First-principles data

| crystal | symmetry | system | functional | result | experiment |
|---|---|---|---|---|---|
| monoclinic FeSbTe | P21/c | uniaxial strain ε = +0.75% along [100] | HSE06 | cell length a 6.480 Å; lattice parameter b 6.339 Å; unit cell dimension c 6.456 Å; density ρ 8.460 g/cm^3; average nearest-neighbour interatomic distance 2.506 Å; minimum distance from Fe to its nearest neighbors 2.462 Å | unstrained FeSbTe (arsenopyrite type, P21/c): density = 7.97 g/cm³ (298 K, X-ray density) |
| tetragonal FeRh4AuGa2 | P4/mmm | - | PBEsol | cell length a 4.057 Å; unit cell dimension c 6.725 Å; density ρ 12.06 g/cm^3; average nearest-neighbour interatomic distance 2.597 Å; minimum distance from Au to its nearest neighbors 2.716 Å; maximum first-shell Au–neighbour separation r_max 2.868 Å | - |
| YLuH2O2S2 | Pm | - | HSE06 | cell length a 5.404 Å; lattice parameter b 3.884 Å; unit cell dimension c 6.297 Å; density ρ 4.965 g/cm^3; average nearest-neighbour interatomic distance 1.739 Å; interaxial angle β in the conventional cell 113.6 deg | - |
| tetragonal Fe2NiAl3 | P4/mmm | - | r2SCAN | cell length a 2.869 Å; unit cell dimension c 8.429 Å; density ρ 6.017 g/cm^3; average nearest-neighbour interatomic distance 2.455 Å | - |
| orthorhombic TaNbN2 | Pmm2 | Pmm2-ordered, unlike-pair fraction 33% | r2SCAN | cell length a 2.912 Å; lattice parameter b 9.034 Å; unit cell dimension c 10.44 Å; density ρ 10.95 g/cm^3; average nearest-neighbour interatomic distance 2.082 Å | - |
| triclinic C28H12F4N4O2S2 | P-1 | - | HSE06+D3 | cell length a 7.101 Å; lattice parameter b 7.913 Å; unit cell dimension c 11.57 Å; density ρ 1.620 g/cm^3; average nearest-neighbour interatomic distance 1.236 Å; minimum distance from F to its nearest neighbors 1.327 Å | a = 7.971, b = 11.72, c = 7.066 Å (single crystal, 298 K, single-crystal X-ray diffraction, on the paper's own axes) |
| trigonal Ga3Se2S | P3m1 | at p = 2 GPa | HSE06+D3 | cell length a 3.662 Å; unit cell dimension c 23.14 Å; density ρ 4.934 g/cm^3; average nearest-neighbour interatomic distance 2.397 Å; minimum distance from S to its nearest neighbors 2.344 Å; maximum first-shell S–neighbour separation r_max 2.345 Å | - |
| monoclinic Cd5ZnS2Te4 | Cm | - | HSE06 | cell length a 22.89 Å; lattice parameter b 4.432 Å; unit cell dimension c 7.707 Å; density ρ 5.420 g/cm^3; average nearest-neighbour interatomic distance 2.619 Å; interaxial angle β in the conventional cell 109.6 deg | - |
| trigonal Au2In2Sb | P-3m1 | - | r2SCAN | cell length a 4.455 Å; unit cell dimension c 7.017 Å; density ρ 10.26 g/cm^3; average nearest-neighbour interatomic distance 2.813 Å | - |
| monoclinic CoPtNi6Si8 | Pm | - | PBEsol | cell length a 5.630 Å; lattice parameter b 3.371 Å; unit cell dimension c 10.26 Å; density ρ 7.088 g/cm^3; average nearest-neighbour interatomic distance 2.275 Å; interaxial angle β in the conventional cell 90.24 deg | - |
| rhombohedral Ge5SSe2Te2 | R-3m | at p = 1 GPa | r2SCAN | cell length a 4.026 Å; unit cell dimension c 49.05 Å; density ρ 5.848 g/cm^3; average nearest-neighbour interatomic distance 2.823 Å; minimum distance from Ge to its nearest neighbors 2.739 Å; maximum first-shell Ge–neighbour separation r_max 2.931 Å | - |
| 3R-molybdenum(IV) sulfide | R3m | - | HSE06+D3 | cell length a 3.136 Å; unit cell dimension c 18.64 Å; density ρ 5.024 g/cm^3; average nearest-neighbour interatomic distance 2.381 Å; minimum distance from S to its nearest neighbors 2.381 Å; maximum first-shell S–neighbour separation r_max 2.381 Å | a = 3.16, c = 18.45 Å (rhombohedral), density = 5.0098 g/cm³ (3R, single crystal) |
| pyrochlore bismuth iridate | - | under biaxial strain of -0.75% in the (111) plane | r2SCAN | cell length a 10.33 Å; density ρ 11.01 g/cm^3; average nearest-neighbour interatomic distance 2.073 Å; minimum distance from Ir to its nearest neighbors 2.008 Å; maximum first-shell Ir–neighbour separation r_max 2.024 Å; strain perpendicular to the (111) plane 0.671 % | unstrained Bi2Ir2O7 (cubic pyrochlore, Fd-3m): a = 10.325 Å (powder, quoted from earlier report) |
| orthorhombic MgLa3O | Pmmm | - | r2SCAN | cell length a 3.761 Å; lattice parameter b 5.033 Å; unit cell dimension c 7.269 Å; density ρ 5.515 g/cm^3; average nearest-neighbour interatomic distance 2.767 Å | - |
| orthorhombic Mn4SSe2Te | Pmm2 | at p = 2 GPa | PBEsol | cell length a 4.011 Å; lattice parameter b 8.152 Å; unit cell dimension c 5.704 Å; density ρ 4.784 g/cm^3; average nearest-neighbour interatomic distance 2.421 Å; average nearest-neighbor distance at the 4-coordinate Mn site 2.481 Å | - |
| NbAs2 | C2/m | +2.4% biaxial strain in the (001) plane | r2SCAN | cell length a 9.595 Å; lattice parameter b 3.497 Å; unit cell dimension c 7.808 Å; density ρ 7.148 g/cm^3; average nearest-neighbour interatomic distance 2.637 Å; minimum distance from Nb to its nearest neighbors 2.679 Å | NbAs2 (monoclinic C12/m1, C2/m): a = 9.356, c = 7.797 Å (powder XRD, on the paper's own axes); unstrained NbAs2 (monoclinic, C2/m): density = 7.41 g/cm³ |
| monoclinic Al4InGaP4As2 | Cm | uniaxial strain ε = +4.5% along [001] | r2SCAN | cell length a 20.66 Å; lattice parameter b 3.914 Å; unit cell dimension c 7.177 Å; density ρ 3.474 g/cm^3; average nearest-neighbour interatomic distance 2.405 Å; minimum distance from Al to its nearest neighbors 2.356 Å | - |
| tetragonal Cs2KYBr6 | I4/mmm | - | HSE06 | cell length a 11.86 Å; density ρ 3.474 g/cm^3; average nearest-neighbour interatomic distance 3.100 Å | - |
| trigonal Hf3Zr6Ti3Fe2Se4 | P31m | at p = 6 GPa | r2SCAN | cell length a 7.320 Å; unit cell dimension c 6.822 Å; density ρ 8.677 g/cm^3; average nearest-neighbour interatomic distance 2.638 Å; minimum distance from Ti to its nearest neighbors 2.755 Å; maximum first-shell Ti–neighbour separation r_max 3.431 Å | - |
| Ni3AuCu2Sn2 | Amm2 | - | r2SCAN | cell length a 4.290 Å; lattice parameter b 5.631 Å; unit cell dimension c 9.366 Å; density ρ 10.83 g/cm^3; average nearest-neighbour interatomic distance 2.586 Å; minimum distance from Cu to its nearest neighbors 2.519 Å | - |
| Nb3AlN2 | P63/mmc | -2% biaxial strain in the (0001) plane | r2SCAN | cell length a 3.025 Å; unit cell dimension c 19.77 Å; density ρ 7.074 g/cm^3; average nearest-neighbour interatomic distance 2.304 Å; minimum distance from Nb to its nearest neighbors 2.189 Å; maximum first-shell Nb–neighbour separation r_max 2.219 Å | - |
| trigonal Co6Ni2SiGe3 | P3m1 | - | PBEsol | cell length a 3.925 Å; unit cell dimension c 9.878 Å; density ρ 9.036 g/cm^3; average nearest-neighbour interatomic distance 2.324 Å | - |
| hexagonal Y3Ir2AgIn3 | P-62m | at p = 4 GPa | r2SCAN | cell length a 7.586 Å; unit cell dimension c 3.790 Å; density ρ 9.701 g/cm^3; average nearest-neighbour interatomic distance 2.848 Å; minimum distance from Y to its nearest neighbors 2.973 Å; maximum first-shell Y–neighbour separation r_max 3.334 Å | - |
| tetragonal KNa2VO4 | I-42m | - | HSE06 | cell length a 5.728 Å; unit cell dimension c 7.462 Å; density ρ 2.713 g/cm^3; average nearest-neighbour interatomic distance 1.995 Å | - |